barium lanthanum bismuth oxide (Ba₂LaBiO₆) (C2/m)
functional: GW (G₀W₀@r2SCAN)
theoretical band gap: 3.72 eV
experiment: band gap = 1.6 eV (optical absorption)